Calculated properties

1. ZrSe3 [P21/m, monoclinic], -1.5% biaxial strain parallel to (001): HSE06+D3(BJ) average volume per atom 21.9 Å³/atom; vs experiment: unstrained ZrSe3 (P21/m): volume = 23.89 Å³/atom (diffraction)
2. SrNbNO2 [I4cm, tetragonal], under uniaxial strain of +0.5% in the [110] direction: SevenNet-l3i5+D3(BJ) (machine-learned potential) average volume per atom 13.5 Å³/atom
3. Co4PtAl5 [P4/mmm], +1.12% shear strain between [110] and [001]: HSE12s+SOC DOS within ~0.2 eV of EF 0.131 states/eV per atom, energy relative to the unstrained structure 0.244 meV per atom, shearing stress (τ) 1.418 GPa
4. ScGeSbTe4 [R3m, rhombohedral], -1.5% biaxial strain parallel to (0001): LDA average volume per atom 28.1 Å³/atom
5. TaNb2C2 [R-3m, rhombohedral]: PBEsol bulk modulus K 266 GPa
6. MoIrCuAl3 [P2/m, monoclinic]: HSE06 (remark: doubtful: it includes the strain energy of another functional's geometry) heat of formation -0.17 eV atom⁻¹
7. PtTiNb2S8 [P3m1, trigonal], +1.2% biaxial strain parallel to (0001): LDA average volume per atom 18.1 Å³/atom
8. L12 TaCo3 [Pm-3m, cubic]: r²SCAN wavenumber of the lowest-lying optical phonon at the Brillouin zone centre (negative if imaginary) 177.0 cm^-1
9. PbCd3SeS3 [Cm, monoclinic]: r²SCAN ε∞ (isotropic average) 6.095, polarization-averaged long-wavelength refractive index 2.469
10. Ta2Pd3Ru3Si4 [I4/mmm, tetragonal]: r²SCAN+D3(BJ)-ATM average volume per atom 13.8 Å³/atom
11. HgTiO3 [R-3]: MACE-MPA-0 (machine-learned potential) average volume per atom 12.9 Å³/atom
12. Be2CdZnSe4 [R3m]: r²SCAN heat of formation -0.78 eV atom⁻¹